Simulation summary

We ran DFT-PBE on Sr2PtTeO6 (space group I4/m) (remark: doubtful: the gap is so narrow that the bands may be crossed or inverted) and found that its calculated smallest direct gap is 0.149 eV.

We ran DFT-PBE on cubic barium metatitanate (space group Pm-3m) and found that its volume is 13.1 Å³/atom. As measured, BaTiO3 (Pm-3m) has a volume of 12.86 Å³/atom (diffraction).

We ran DFT-PBEsol on hcp Ta (space group P63/mmc) and found that its density of states within about 0.2 eV of the Fermi level is 1.242 states/eV per atom and its mean Fermi velocity is 4.998 10⁵ m/s.

We ran DFT (LDA) on CoWP (space group Pnma) and found that its density of states within about 0.4 eV of the Fermi level is 0.608 states/eV per atom.